DFT results

Crystal & Symmetry & System & Method & Remark & Result & experiment \\
\hline
monoclinic Cu$_{2}$SiSe$_{3}$ & P2$_{1}$/c & -0.75% (001) biaxial strain & PET-MAD-S 1.6 (machine-learned potential) & - & average volume per atom 20.6 Å^3/atom & - \\
hexagonal CrS & P6$_{3}$/mmc & - & DFT-LDA & - & net magnetization 0.00 μ_B/atom & - \\
orthorhombic AlNbO$_{4}$ & P2$_{1}$2$_{1}$2 & +1% biaxial strain in (100), no Poisson relaxation & DSH & - & computed band-gap energy 4.53 eV & - \\
tetragonal Mg$_{2}$Cd$_{5}$ZnO$_{8}$ & P4mm & - & r2SCAN+rVV10 & doubtful: it includes the strain energy of another functional's geometry & enthalpy of formation -1.32 eV per atom & - \\
hexagonal Ta$_{4}$InSnC$_{2}$ & P$\bar{6}$m2 & - & GGA-PBEsol & - & bulk modulus B$_{0}$ 187 GPa & - \\
AuCu3-type UIn$_{3}$ & - & - & DFT-LDA & - & net magnetization 0.00 μ_B/atom & - \\
monoclinic Mg$_{4}$La$_{4}$N$_{4}$SO$_{3}$ & Cm & +1.5% (001) biaxial strain & HSE & - & a-axis length 11.79 Å; cell length b 7.803 Å; length of lattice vector c 8.237 Å; ρ 4.640 g/cm^3; average nearest-neighbor distance 2.149 Å; distance from oxygen to the closest atom in its first coordination shell 1.955 Å & - \\
YIrFeB2 & I-4m2 & - & RPA@PBEsol & doubtful: it includes the strain energy of another functional's geometry & enthalpy of formation -0.55 eV per atom & - \\
monoclinic GeC$_{2}$O$_{4}$ & C2/c & - & r2SCAN+rVV10 & - & computed direct band gap 2.899 eV & - \\
rhombohedral RbICl$_{6}$ & R$\bar{3}$m & - & r²SCAN & - & length of lattice vector c 8.669 Å; ρ 2.839 g/cm^3; average nearest-neighbor distance 2.617 Å & - \\
orthorhombic CS$_{2}$ & Cmce & 4 GPa & DFT-LDA & without LO-TO splitting & maximum zone-center phonon frequency (no LO-TO splitting) 1547 1/cm & CS2 (Cmce) at ambient pressure: highest zone-centre phonon 1530 cm⁻¹ (ATR infrared) \\
tetragonal Li$_{10}$SiP$_{2}$S$_{12}$ & P4$_{2}$mc & - & r²SCAN & - & average volume per atom 19.2 Å^3/atom & - \\
rhombohedral Si$_{3}$Ge$_{5}$ & R3m & +3% (0001) biaxial strain & GGA-PBEsol & - & average volume per atom 22.7 Å^3/atom & - \\
Pb3Sn2Se5 & I4/mmm & - & vdW-DF & doubtful: it includes the strain energy of another functional's geometry & enthalpy of formation -0.57 eV per atom & - \\
trigonal Mg$_{3}$SSe$_{2}$ & P3m1 & - & r²SCAN & - & average volume per atom 24.9 Å^3/atom & - \\
tetragonal TiNb$_{2}$WCo$_{2}$ & I4mm & +3% biaxial strain in (001), no Poisson relaxation & SevenNet-0 (machine-learned potential) & - & strain energy E$_{s}$ 31.35 meV atom⁻¹; half-trace of the in-plane stress tensor (compression negative) 10.46 GPa & - \\